Computed values

At the GGA-PBEsol level, FePt3 [P4/mmm] shows an a-axis length of 3.866 angstrom, a unit cell dimension c of 3.825 angstrom, a mass density of 18.62 g/cm3, a mean nearest-neighbour distance of 2.719 angstrom, a shortest Pt nearest-neighbour distance of 2.719 angstrom and a maximum distance from Pt to its first-shell neighbors of 2.734 angstrom. As measured, FePt3 (isoferroplatinum, Pm-3m) has a density of 18.42 g/cm³ (calculated from X-ray cell).

At the PBE+U level, VZnLiO₄ [P4₁22, tetragonal] shows an a-axis length of 5.968 angstrom and a unit cell dimension c of 8.260 angstrom.

According to GGA-PBE, Zr6BSn2 [P-62m] has a mass density of 7.014 g/cm3, a mean nearest-neighbour distance of 2.797 angstrom, an a-axis length of 7.675 angstrom, a unit cell dimension c of 3.693 angstrom and an average distance from the Zr site to its first coordination shell of 2.988 angstrom.

According to PET-OMat-S+D3(BJ) (machine-learned potential), CdCl₂ [R3̄m, rhombohedral] (+1.5% isotropic strain within the (0001) plane) has a strain energy of 2.238 meV per atom and a direction-averaged in-plane stress σ_ip (positive for tension) of 0.924 GPa.

At the MACE-MPA-0+D3(BJ) (machine-learned potential) level, Bi₂Ca₄O [I4/mmm, tetragonal] (under uniaxial strain of -3% in the [001] direction) shows a mean atomic volume of 25.7 Å³ per atom.

According to TPSS, TaZr₂HfSe₈ [C2/m, monoclinic] (remark: doubtful) has a density of states within about 0.4 eV of the Fermi energy of 0.270 states/eV per atom.

At the GGA-PBEsol level, CSi4 [R3m] shows a mean atomic volume of 15.7 Å³ per atom.

According to GGA-PBE, ordered TlGaSe₀.₅Te₁.₅ [Fmm2, orthorhombic] has a calculated VBM–CBM gap of 0.53 eV.

According to GGA-PBE, Co₁₁Mn₄Si₅ [R3̄m, rhombohedral] has a largest single-site spin moment (m_max) of 2.990 μB.

According to LDA, TiHf₂GeO₈ [Cm, monoclinic] has an electron effective mass of 5.09 m_e.

According to LAK, MgO [P4₂/mnm, tetragonal] (+2% [001] uniaxial strain, lateral dimensions fixed) has a hole effective mass m_h* harmonically averaged over directions of 2.019 m_e, a strain energy of 3.141 meV per atom and a uniaxial stress (tension positive) of 4.340 GPa.

At the GGA-PBEsol level, hexagonal CdSe shows a single-crystal elastic constant C13 of 38.21 GPa, a single-crystal elastic constant C33 of 83.75 GPa, a single-crystal elastic constant C44 of 13.04 GPa, a ν_H of 0.369, a polycrystalline longitudinal elastic wave velocity v_l of 3.588 km/s and a polycrystalline transverse sound velocity of 1.635 km/s. Experimentally, it has a C13 of 39.3 GPa (hexagonal, point group 6mm, single crystal), a C33 of 81.7 GPa (hexagonal, 298 K, ultrasound), a C44 of 13.2 GPa, a Poisson's ratio of 0.38 (polycrystal, 295 K, from pulse-echo speeds of sound), a longitudinal speed of sound of 3.68 km/s (polycrystal, 295 K, ultrasonic pulse-echo) and a transverse speed of sound of 1.54 km/s (single crystal, 300 K, piezoelectrically active shear mode).